Relaxed structures from a DFT study of interstitial Cl in PbSe (Fm-3m)

They can include metastable forms and reference structures, such as a clean host or a free molecule. Learned potentials proposed many of the starting structures, and made any amorphous part.

A periodic cell (ClPb64Se64, charge +1), relaxed in r2SCAN+rVV10:
129
Lattice="-12.2813 0 12.2813 0 12.2813 12.2813 -12.2813 12.2813 0" pbc="T T T"
Se -9.215 9.221 3.027
Pb -6.159 3.064 3.096
Se -3.084 3.076 3.057
Se -6.161 6.104 3.104
Se -12.296 12.289 3.066
Pb -9.261 12.285 3.1
Pb -6.169 9.185 3.272
Se -6.162 3.049 6.14
Pb -3.102 3.056 6.13
Se -9.232 6.132 6.131
Pb -6.171 6.089 6.129
Se -3.091 6.136 6.134
Pb -0.034 6.126 6.113
Se -12.296 9.206 6.099
Pb -9.258 9.201 6.122
Pb -3.086 9.205 6.122
Se -15.371 12.269 6.145
Pb -12.318 12.279 6.134
Se -12.305 15.346 6.125
Pb -9.26 15.341 6.126
Se -6.152 9.193 6.198
Se -9.239 12.275 6.165
Pb -6.166 12.261 6.224
Se -18.451 12.49 8.999
Se -15.361 9.147 9.113
Pb -12.351 9.189 9.148
Se -9.229 3.062 9.198
Pb -6.158 3.243 9.235
Se -12.298 6.131 9.195
Pb -9.262 6.148 9.186
Se -6.156 6.189 9.215
Pb -3.079 6.15 9.189
Se -9.227 9.202 9.192
Pb -6.18 9.221 9.216
Se -3.071 9.201 9.184
Se -6.161 12.217 9.245
Pb -15.378 12.261 9.215
Se -12.333 12.281 9.203
Pb -9.26 12.261 9.211
Pb -6.164 15.249 9.203
Se -15.363 15.343 9.203
Pb -12.316 15.343 9.189
Se -9.234 15.317 9.197
Se -12.302 18.415 9.195
Pb -9.281 18.369 9.187
Se -18.376 10.8 10.671
Se -12.377 9.239 12.249
Pb -9.26 9.241 12.236
Pb -3.076 9.243 12.242
Pb -15.357 9.279 12.197
Se -6.142 9.281 12.218
Pb -6.151 12.269 12.249
Se -12.192 21.519 12.247
Pb -12.269 0.043 12.281
Pb -15.343 3.079 12.266
Se -12.292 3.097 12.267
Pb -9.263 3.137 12.262
Se -15.364 6.174 12.265
Pb -12.318 6.162 12.262
Se -9.231 6.199 12.269
Pb -6.161 6.248 12.266
Pb -12.326 12.33 12.286
Se -9.224 12.297 12.281
Se -3.061 12.303 12.282
Se -21.496 12.362 12.327
Se -15.345 12.368 12.34
Se -6.146 15.294 12.292
Pb -15.326 15.412 12.269
Se -12.284 15.382 12.268
Pb -9.244 15.354 12.261
Se -18.427 15.587 12.264
Pb -6.158 18.212 12.297
Pb -12.283 18.445 12.262
Se -15.348 18.481 12.269
Se -9.214 18.452 12.264
Cl -18.412 8.825 12.657
Pb -18.456 12.72 12.7
Pb -6.162 9.216 15.237
Pb -12.306 3.088 15.34
Pb -15.379 6.154 15.324
Se -12.299 6.15 15.338
Pb -9.261 6.15 15.325
Se -15.373 9.223 15.309
Pb -12.329 9.215 15.315
Se -9.228 9.218 15.282
Pb -9.247 12.286 15.32
Se -6.155 12.267 15.295
Pb -3.07 12.291 15.325
Se -21.499 15.363 15.342
Se -15.368 15.369 15.345
Pb -12.3 15.368 15.341
Se -9.224 15.356 15.335
Pb -15.351 18.435 15.326
Se -12.293 18.431 15.337
Pb -9.241 18.432 15.32
Se -15.35 21.501 15.285
Pb -12.287 21.495 15.317
Pb -15.336 12.29 15.38
Se -12.29 12.29 15.351
Pb -18.438 15.425 15.418
Se -18.437 18.416 15.357
Se -18.436 12.244 15.546
Pb -6.164 12.231 18.229
Se -18.444 21.492 18.174
Pb -9.287 9.201 18.332
Pb -18.453 18.332 18.34
Pb -15.35 21.483 18.347
Se -12.308 9.207 18.384
Se -15.369 12.271 18.449
Pb -12.3 12.281 18.416
Se -9.235 12.268 18.421
Se -18.442 15.339 18.414
Pb -15.351 15.337 18.41
Se -12.298 15.348 18.407
Pb -9.23 15.335 18.407
Se -21.508 18.41 18.408
Se -15.379 18.407 18.406
Pb -12.31 18.408 18.391
Pb -18.509 21.051 21.033
Pb -12.294 9.191 21.437
Se -21.505 21.438 21.395
Pb -15.335 12.267 21.486
Se -12.272 12.278 21.487
Pb -9.227 12.276 21.478
Se -15.361 15.319 21.483
Pb -12.297 15.344 21.469
Se -18.445 18.214 21.525
Pb -15.353 18.384 21.47
Pb -21.51 21.55 24.48

A periodic cell (ClPb64Se64, charge +1), relaxed in r2SCAN+rVV10:
129
Lattice="-12.2813 0 12.2813 0 12.2813 12.2813 -12.2813 12.2813 0" pbc="T T T"
Se -3.107 3.068 3.044
Se -6.212 6.141 3.026
Pb -3.148 6.109 3.044
Se -9.287 9.22 2.996
Pb -6.271 9.214 3.018
Pb -0.049 3.096 3.083
Se -12.327 12.288 3.06
Pb -9.268 9.218 6.013
Se -6.181 3.069 6.104
Pb -3.123 3.069 6.12
Se -9.259 6.144 6.071
Pb -6.189 6.119 6.096
Se -3.121 6.148 6.114
Se -12.335 9.213 6.062
Se -6.194 9.215 6.092
Se -15.397 12.282 6.111
Pb -12.324 12.294 6.125
Se -9.261 12.293 6.071
Se -12.323 15.35 6.136
Pb -3.198 9.212 6.167
Pb -12.326 18.383 6.173
Pb -12.352 9.209 8.992
Se -9.284 9.213 8.966
Pb -9.238 6.112 9.136
Se -15.416 9.208 9.149
Pb -6.114 9.211 9.087
Pb -9.24 12.315 9.138
Se -9.241 3.07 9.177
Pb -6.164 3.068 9.164
Se -12.313 6.148 9.213
Se -6.169 6.148 9.164
Pb -3.097 6.12 9.186
Se -3.111 9.209 9.173
Se -18.455 12.282 9.17
Pb -15.377 12.281 9.189
Se -12.314 12.267 9.215
Se -6.171 12.275 9.164
Se -15.379 15.348 9.186
Pb -12.312 15.331 9.203
Se -9.241 15.354 9.177
Se -12.313 18.412 9.227
Pb -9.236 18.403 9.196
Pb -12.315 21.489 9.282
Pb -8.808 9.21 11.814
Cl -12.629 9.194 11.933
Pb -9.199 3.098 12.235
Se -9.171 6.143 12.185
Se -18.5 9.211 12.23
Pb -15.57 9.207 12.212
Se -5.95 9.21 12.239
Se -21.505 12.289 12.239
Pb -18.44 12.291 12.244
Se -9.17 12.28 12.187
Pb -6.108 12.319 12.241
Se -18.428 15.347 12.244
Pb -9.199 15.325 12.236
Se -6.147 15.355 12.244
Pb -18.389 18.381 12.24
Se -9.223 18.415 12.239
Pb -15.28 21.487 12.249
Pb -12.279 0.02 12.284
Se -12.29 3.14 12.274
Se -15.35 6.146 12.251
Pb -12.249 6.112 12.313
Se -15.349 12.266 12.252
Pb -12.244 12.291 12.319
Se -3.055 12.285 12.251
Pb -15.361 15.33 12.253
Se -12.289 15.263 12.275
Se -15.336 18.41 12.251
Pb -12.278 18.388 12.284
Se -12.249 21.485 12.313
Pb -9.253 21.492 12.276
Se -10.605 9.21 13.958
Pb -9.254 6.168 15.31
Se -15.598 9.21 15.281
Pb -21.537 12.323 15.31
Se -18.494 12.288 15.308
Pb -15.428 12.312 15.327
Pb -9.25 12.276 15.316
Se -6.183 12.287 15.305
Pb -3.088 12.301 15.328
Se -9.243 15.32 15.322
Pb -6.18 15.344 15.32
Se -21.525 15.407 15.321
Pb -18.461 15.365 15.32
Se -15.388 15.353 15.325
Se -18.465 18.425 15.303
Pb -15.368 18.401 15.328
Se -12.325 18.415 15.341
Pb -9.255 18.396 15.31
Pb -18.236 21.492 15.266
Se -15.295 21.491 15.308
Pb -12.287 21.491 15.308
Se -12.379 6.142 15.392
Se -12.379 12.279 15.394
Pb -12.33 15.323 15.364
Se -8.928 9.228 15.634
Pb -12.75 9.206 15.754
Pb -18.471 12.312 18.377
Se -15.404 12.276 18.396
Se -9.262 12.288 18.383
Pb -6.187 12.277 18.381
Pb -9.248 15.348 18.385
Pb -21.529 15.368 18.385
Se -18.463 15.359 18.385
Pb -15.403 15.355 18.401
Se -12.323 15.357 18.416
Se -21.544 18.427 18.381
Pb -18.467 18.433 18.38
Se -15.396 18.422 18.391
Pb -12.322 18.411 18.404
Se -18.48 21.495 18.367
Pb -15.424 21.493 18.389
Pb -12.326 12.32 18.455
Se -12.326 9.212 18.611
Pb -21.58 21.496 18.608
Pb -18.446 15.355 21.445
Pb -18.457 21.493 21.423
Pb -15.379 12.296 21.467
Se -12.314 12.287 21.509
Pb -9.237 12.303 21.478
Se -15.38 15.351 21.467
Pb -12.313 15.365 21.482
Se -18.454 18.422 21.451
Pb -15.376 18.417 21.469
Se -21.539 21.493 21.549
Pb -15.362 15.363 24.534
Pb -18.439 18.409 24.525

A periodic cell (ClPb64Se64, charge +1), relaxed in r2SCAN+rVV10:
129
Lattice="-12.2813 0 12.2813 0 12.2813 12.2813 -12.2813 12.2813 0" pbc="T T T"
Pb -9.182 9.188 0.026
Se -3.065 3.076 3.048
Pb -15.086 12.272 2.999
Pb -9.225 6.122 3.107
Se -6.142 6.1 3.071
Pb -3.078 6.129 3.06
Se -9.219 9.19 3.088
Pb -6.152 9.177 3.063
Se -12.152 12.278 3.057
Se -6.165 3.075 6.149
Pb -3.091 3.06 6.122
Pb -6.152 6.129 6.135
Se -3.083 6.14 6.129
Pb -0.026 6.141 6.139
Se -12.302 9.214 6.135
Se -6.163 9.21 6.103
Pb -3.097 9.188 6.115
Se -15.38 12.288 6.113
Pb -12.32 12.286 6.135
Se -9.234 12.28 6.111
Se -12.297 15.354 6.135
Pb -9.227 15.363 6.147
Pb -9.228 3.115 6.198
Se -9.226 6.143 6.159
Pb -9.226 9.202 6.151
Pb -18.493 12.272 6.409
Pb -9.248 12.282 9.048
Se -6.184 12.281 8.993
Pb -12.287 3.092 9.205
Pb -6.14 3.092 9.233
Se -12.283 6.147 9.209
Se -6.145 6.137 9.206
Pb -3.072 6.142 9.186
Pb -9.216 6.157 9.225
Se -15.356 9.215 9.192
Pb -12.284 9.212 9.207
Se -9.216 9.222 9.244
Pb -6.143 9.184 9.169
Se -3.07 9.22 9.185
Pb -15.355 12.286 9.174
Se -12.308 12.286 9.183
Se -9.216 15.343 9.239
Se -15.356 15.355 9.197
Pb -12.287 15.362 9.204
Se -12.283 18.424 9.209
Pb -9.217 18.415 9.223
Pb -12.285 21.482 9.207
Se -9.216 3.076 9.252
Pb -21.5 12.283 9.309
Se -18.435 12.278 9.343
Pb -5.736 12.331 11.852
Cl -9.44 12.274 12.035
Se -6.073 9.193 12.208
Pb -12.437 12.284 12.244
Se -6.084 15.336 12.229
Pb -15.293 3.117 12.265
Se -12.239 3.076 12.276
Pb -18.383 6.125 12.27
Se -15.332 6.145 12.267
Pb -12.265 6.158 12.275
Se -9.194 6.202 12.296
Pb -6.1 6.172 12.264
Se -18.402 9.192 12.275
Pb -15.339 9.204 12.268
Se -12.246 9.223 12.275
Pb -9.156 9.168 12.333
Pb -24.462 12.285 12.273
Se -21.432 12.281 12.337
Pb -18.426 12.282 12.324
Se -15.373 12.281 12.259
Se -2.876 12.284 12.256
Se -18.404 15.344 12.279
Se -12.251 15.344 12.275
Pb -21.46 15.372 12.311
Pb -15.343 15.365 12.267
Pb -9.166 15.384 12.324
Se -15.328 18.418 12.268
Pb -12.267 18.417 12.274
Se -9.192 18.355 12.298
Pb -15.303 21.453 12.259
Se -12.236 21.491 12.275
Se -7.369 12.16 14.125
Se -12.289 6.138 15.347
Se -15.391 9.21 15.331
Pb -12.327 9.184 15.349
Pb -6.168 9.239 15.326
Pb -21.453 12.28 15.343
Se -18.458 12.289 15.319
Pb -15.444 12.281 15.331
Se -12.503 12.282 15.31
Pb -18.436 15.386 15.34
Se -15.388 15.36 15.334
Pb -12.335 15.385 15.348
Pb -15.36 18.44 15.341
Se -12.285 18.422 15.347
Se -18.427 18.49 15.348
Se -15.356 21.496 15.321
Pb -12.266 21.471 15.349
Pb -12.262 3.092 15.351
Pb -9.23 6.17 15.39
Se -9.287 9.192 15.418
Se -21.496 15.343 15.368
Se -9.266 15.333 15.407
Pb -6.14 15.33 15.356
Pb -9.644 12.327 15.757
Se -5.708 12.325 15.787
Pb -18.445 12.281 18.332
Se -12.309 9.219 18.422
Se -15.378 12.286 18.397
Se -12.303 15.348 18.419
Se -18.442 15.359 18.388
Pb -15.373 15.383 18.402
Se -21.507 18.416 18.443
Pb -18.435 18.44 18.415
Se -15.366 18.432 18.409
Pb -12.308 18.429 18.421
Se -18.454 21.496 18.419
Pb -15.379 21.513 18.396
Pb -12.385 12.285 18.469
Pb -21.515 21.451 18.469
Se -9.236 12.283 18.612
Pb -15.304 12.285 21.391
Pb -18.426 15.385 21.441
Se -12.292 12.286 21.481
Se -15.354 15.348 21.473
Se -18.426 18.422 21.49
Pb -15.352 18.43 21.467
Se -21.497 21.49 21.535
Pb -18.424 21.47 21.509

A periodic cell (ClPb27Se27, charge +1), relaxed in HSE06:
55
Lattice="9.2109 0 -9.2109 0 9.2109 -9.2109 9.2109 9.2109 0" pbc="T T T"
Cl 12.269 11.975 -15.782
Pb 6.207 9.232 -15.393
Se 9.22 9.268 -15.371
Se 15.343 15.426 -15.426
Pb 18.312 15.4 -15.409
Pb 15.4 12.335 -15.322
Se 12.286 13.939 -13.745
Se 9.169 6.072 -12.302
Se 12.277 9.014 -12.334
Se 6.136 9.138 -12.319
Pb 9.16 9.137 -12.291
Se 9.21 12.183 -12.253
Se 15.365 12.175 -12.269
Pb 9.199 15.283 -12.328
Pb 15.339 15.282 -12.35
Pb 6.249 12.207 -12.247
Se 12.273 15.504 -11.986
Pb 12.386 11.852 -11.877
Se 12.297 6.061 -9.452
Se 6.153 6.108 -9.262
Pb 9.118 6.107 -9.287
Se 3.062 9.119 -9.273
Pb 12.283 9.135 -9.283
Pb 6.239 3.028 -9.194
Se 9.192 3.03 -9.195
Pb 6.14 9.163 -9.247
Se 9.213 9.176 -9.229
Se 15.332 9.185 -9.241
Se 6.128 12.243 -9.221
Pb 9.162 12.235 -9.194
Se 9.202 15.316 -9.231
Pb 9.214 18.38 -9.237
Pb 3.04 6.041 -9.05
Se 12.246 12.198 -9.032
Pb 12.177 6.55 -6.632
Se 6.213 3.118 -6.153
Pb 6.183 6.188 -6.202
Se 9.194 6.229 -6.188
Pb 3.064 9.055 -6.229
Se 6.121 9.259 -6.169
Pb 9.134 9.258 -6.165
Se 12.277 9.381 -6.171
Pb 3.12 3.099 -6.113
Pb 9.186 3.127 -6.084
Se 3.073 6.151 -6.147
Se 9.12 12.328 -6.135
Pb 3.061 6.049 -3.155
Pb 3.079 0.069 -3.147
Se 3.053 2.998 -3.14
Se 6.195 6.076 -3.106
Pb 6.212 9.119 -3.097
Se 9.215 9.143 -3.095
Pb 9.176 12.214 -3.037
Pb 3.092 2.955 -0.224
Pb 6.169 6.109 -0.069

A periodic cell (ClPb27Se27, charge -1), relaxed in HSE06:
55
Lattice="9.2109 0 -9.2109 0 9.2109 -9.2109 9.2109 9.2109 0" pbc="T T T"
Se 12.058 12.077 -15.581
Se 15.575 15.572 -15.578
Se 9.22 9.212 -15.355
Pb 12.264 9.217 -15.372
Cl 13.814 13.792 -13.812
Se 9.21 6.142 -12.271
Se 6.138 9.166 -12.284
Pb 9.208 9.206 -12.285
Pb 15.368 9.213 -12.265
Se 12.27 9.261 -12.269
Se 9.19 12.263 -12.272
Pb 6.264 6.173 -12.161
Se 15.582 12.071 -12.057
Pb 12.145 12.244 -12.144
Se 12.05 15.574 -12.057
Pb 6.171 3.04 -9.204
Se 9.211 3.054 -9.21
Se 6.151 6.142 -9.214
Pb 9.211 6.14 -9.209
Se 12.269 6.144 -9.212
Pb 3.043 6.17 -9.202
Se 3.068 9.212 -9.205
Pb 6.138 9.205 -9.215
Se 9.21 9.209 -9.212
Pb 12.282 9.205 -9.21
Se 15.352 9.21 -9.218
Se 6.149 12.262 -9.232
Pb 9.21 12.271 -9.209
Se 12.273 12.265 -9.188
Se 9.21 15.341 -9.211
Pb 9.21 18.417 -9.212
Pb 12.165 6.174 -6.261
Pb 6.27 12.243 -6.27
Pb 6.156 0.01 -6.16
Pb 9.207 3.042 -6.17
Se 9.215 6.143 -6.153
Pb 0.01 6.168 -6.17
Se 6.154 9.258 -6.154
Pb 3.105 3.075 -6.106
Se 6.1 3.125 -6.1
Se 3.115 6.097 -6.099
Pb 6.103 6.127 -6.101
Pb 9.212 9.205 -6.14
Se 12.285 9.172 -6.139
Se 9.233 12.265 -6.15
Pb 3.054 0.009 -3.055
Se 3.116 3.126 -3.114
Pb 6.109 3.075 -3.104
Pb 3.111 6.129 -3.112
Se 6.093 6.094 -3.117
Se 9.205 9.211 -3.07
Pb 0.01 3.041 -3.041
Pb 9.199 6.168 -3.044
Pb 3.042 3.04 -0.008
Pb 6.168 6.167 -0.011

A periodic cell (ClPb27Se27, charge +1), relaxed in DD-RSH-CAM:
55
Lattice="9.2109 0 -9.2109 0 9.2109 -9.2109 9.2109 9.2109 0" pbc="T T T"
Cl 12.271 11.981 -15.78
Se 9.222 9.269 -15.371
Se 15.338 15.427 -15.425
Pb 18.316 15.4 -15.408
Pb 15.391 12.337 -15.321
Se 12.286 13.932 -13.755
Se 9.172 6.072 -12.303
Se 12.278 9.011 -12.337
Se 6.135 9.137 -12.319
Pb 9.162 9.136 -12.292
Se 9.215 12.181 -12.254
Se 15.366 12.174 -12.269
Pb 9.201 15.281 -12.329
Pb 15.338 15.28 -12.35
Pb 6.245 12.207 -12.248
Se 12.272 15.492 -11.99
Pb 12.384 11.853 -11.875
Se 12.298 6.058 -9.457
Se 6.153 6.108 -9.263
Pb 9.122 6.106 -9.286
Se 3.062 9.12 -9.271
Pb 12.282 9.135 -9.282
Pb 6.233 3.029 -9.194
Se 9.192 3.028 -9.192
Pb 6.14 9.164 -9.247
Se 9.214 9.176 -9.228
Se 15.331 9.186 -9.241
Se 6.128 12.242 -9.219
Pb 9.163 12.236 -9.193
Se 9.203 15.315 -9.232
Pb 9.213 18.38 -9.237
Pb 3.043 6.043 -9.053
Se 12.245 12.198 -9.027
Pb 12.177 6.552 -6.636
Pb 6.204 0.024 -6.181
Se 6.214 3.119 -6.151
Pb 6.18 6.188 -6.201
Se 9.194 6.23 -6.187
Pb 3.064 9.065 -6.227
Se 6.119 9.26 -6.169
Pb 9.137 9.26 -6.165
Se 12.278 9.384 -6.17
Pb 3.119 3.105 -6.109
Pb 9.197 3.129 -6.085
Se 3.07 6.155 -6.149
Se 9.121 12.329 -6.134
Pb 3.062 6.044 -3.161
Se 3.055 2.994 -3.138
Se 6.193 6.077 -3.106
Pb 6.209 9.119 -3.098
Se 9.217 9.142 -3.095
Pb 12.289 9.273 -3.145
Pb 9.179 12.214 -3.038
Pb 3.09 2.955 -0.218
Pb 6.168 6.109 -0.068

A periodic cell (ClPb27Se27, charge -1), relaxed in DD-RSH-CAM:
55
Lattice="9.2109 0 -9.2109 0 9.2109 -9.2109 9.2109 9.2109 0" pbc="T T T"
Se 12.063 12.081 -15.576
Se 15.569 15.57 -15.573
Se 9.22 9.212 -15.355
Cl 13.814 13.79 -13.812
Se 9.212 6.141 -12.272
Se 6.137 9.168 -12.285
Pb 9.207 9.206 -12.285
Se 12.27 9.259 -12.27
Se 9.187 12.263 -12.273
Pb 6.258 6.167 -12.167
Se 15.577 12.075 -12.062
Pb 12.151 12.249 -12.15
Se 12.056 15.572 -12.063
Pb 6.17 3.042 -9.201
Se 9.211 3.053 -9.21
Se 6.151 6.142 -9.212
Pb 9.211 6.139 -9.209
Se 12.269 6.143 -9.214
Pb 3.045 6.168 -9.198
Se 3.068 9.213 -9.205
Pb 6.137 9.205 -9.215
Se 9.21 9.209 -9.212
Pb 12.283 9.205 -9.21
Se 15.351 9.211 -9.219
Se 6.147 12.262 -9.235
Pb 9.21 12.271 -9.209
Se 12.274 12.264 -9.185
Se 9.21 15.341 -9.211
Pb 9.21 18.416 -9.212
Pb 12.171 6.169 -6.255
Pb 6.265 12.248 -6.264
Pb 6.155 0.015 -6.159
Pb 9.204 3.043 -6.169
Se 9.212 6.142 -6.152
Pb 0.014 6.166 -6.168
Pb 3.055 9.214 -6.159
Se 6.153 9.257 -6.154
Pb 3.101 3.071 -6.111
Se 6.103 3.123 -6.103
Se 3.112 6.1 -6.102
Pb 6.107 6.132 -6.105
Pb 9.213 9.205 -6.139
Se 12.286 9.174 -6.138
Se 9.236 12.264 -6.148
Pb 3.055 0.014 -3.056
Se 3.113 3.124 -3.11
Pb 6.114 3.071 -3.099
Pb 3.107 6.135 -3.108
Se 6.097 6.097 -3.113
Pb 6.156 9.209 -3.055
Se 9.205 9.211 -3.071
Pb 0.013 3.043 -3.042
Pb 9.196 6.166 -3.046
Pb 3.043 3.042 -0.011
Pb 6.166 6.165 -0.015
